Calculations on Rh₂Ni₃ (Immm, no. 71) with r2SCAN+rVV10 (remark: doubtful: it includes the strain energy of another functional's geometry) yield a formation enthalpy of 0.0 eV atom⁻¹.

With SOGGA11, we obtain for Ti₂InS (R3m, no. 160) a DOS within ~0.2 eV of E_F of 0.866 states/eV per atom and a ⟨v_F⟩ of 2.399 10⁵ m/s.

With N12-SX, we obtain for RuPt₃ (P4/mmm, no. 123) (remark: doubtful) a ⟨v_F⟩ of 6.466 10⁵ m/s.

With DFT-r2SCAN, we obtain for Rb₂KAu₃Bi₂ (R3̄m, no. 166) an elastic modulus C13 of 12.35 GPa, an elastic modulus C33 of 41.65 GPa, an elastic modulus C44 of 7.77 GPa, a Voigt-Reuss-Hill Poisson ratio ν_VRH of 0.335, a speed of sound (longitudinal, polycrystalline) of 1.915 km/s and a S-wave velocity of the polycrystalline material of 0.955 km/s.

Calculations on Lu2O2Te (P-3m1) (+1% biaxial strain in the (10-10) plane, other dimensions held) with PET-OMat-S (machine-learned potential) (remark: without LO-TO splitting) yield a highest Γ-point phonon frequency of 454 1/cm.

Calculations on CaAs₂N₄ (Cc, no. 9) with PET-OMat-S (machine-learned potential) yield a cell volume per atom of 14 Å³/atom.

Calculations on Ti₂Ni₃Al (P4/mmm, no. 123) with DFT-r2SCAN yield a DOS within ~0.2 eV of E_F of 0.959 states/eV per atom, a Voigt–Reuss–Hill shear modulus of 39.64 GPa, an aggregate Young's modulus Y (VRH) of 110.4 GPa, an elastic modulus C11 of 180.6 GPa, an elastic modulus C12 of 165.1 GPa and an elastic modulus C13 of 155.4 GPa.

With DFT-r2SCAN, we obtain for zinc monoselenide (R3m, no. 160) (biaxial ε_∥ = -1%, (0001) plane) a cell volume per atom of 22 Å³/atom. As measured, unstrained ZnSe (F-43m) has a volume of 22.55 Å³/atom (diffraction).

Calculations on half-Heusler NbIrGe with optB88-vdW yield a formation enthalpy of -0.6 eV atom⁻¹.

Calculations on BeZn₃S₂Te₂ (Amm2, no. 38) with DFT-r2SCAN yield an electron effective mass of 0.23 m0.

Calculations on PbSiGe₂ (Pmm2, no. 25) (with the lattice vectors of SnSiGe₂) with HISS (remark: doubtful) yield a calculated energy gap of 0.3 eV.

With DD-RSH-CAM, we obtain for Zn2SSe (P3m1) (+1% biaxial strain in the (0001) plane, other dimensions held) a calculated energy gap of 3.1 eV.

Calculations on Be4Se3O (Amm2) with DFT-r2SCAN yield a softest optical mode frequency at q = 0 (negative if unstable) of -388.3 1/cm, a direction-averaged optical dielectric constant of 5.211 and an orientationally averaged refractive index in the long-wavelength limit of 2.283.

With DFT-PBEsol, we obtain for calcium silicon nitride (I4̄2d, no. 122) an electron effective mass of 1.31 m0.

Calculations on La2NiN2 (I4/mmm) with PBEsol+DMFT yield a long-time d-shell moment in the paramagnet (maximum over sites) of 0.015 μ_B, a highest instantaneous on-site magnetic moment of the d electrons of 0.870 μ_B and a mass enhancement factor of 1.094.

Calculations on Hg3SSe2 (P3m1) with Stillinger-Weber (force field) yield a softest optical mode frequency at q = 0 (negative if unstable) of 23.01 1/cm.

With vdW-DF-cx, we obtain for zirconium diantimonide (P4/nmm, no. 129) a formation enthalpy of -0.6 eV atom⁻¹.

Calculations on NaLiV2S4 (P-3m1) with RPA@r2SCAN yield a formation enthalpy of -1.3 eV atom⁻¹.

With DFT-PBEsol, we obtain for Be3CdSe4 (P-43m) a lattice thermal conductivity at 300 K, averaged over x, y and z of 14.30 W/mK and an orientation-averaged phonon thermal conductivity at 300 K for isotopically pure material of 15.44 W/mK.

Calculations on Au₂Ge₂BiSb (Pm, no. 6) (uniaxial [001] strain of +1%) with DFT-r2SCAN yield a softest optical mode frequency at q = 0 (negative if unstable) of 39.08 1/cm.

With DFT-HSE06, we obtain for Rh₃Ru (Pm3̄m, no. 221) a softest optical mode frequency at q = 0 (negative if unstable) of 183.4 1/cm.

With r2SCAN+D3(BJ), we obtain for K2CsSbO4 (I-4) a formation enthalpy of -1.7 eV atom⁻¹.

Calculations on ScAlCO (R3̄m, no. 166) with DFT-HSE06 yield a calculated lowest direct band-gap energy E_dir of 2.416 eV.

With HSE12s, we obtain for CuGeSbTe (R3m, no. 160) a calculated energy gap of 0.0 eV.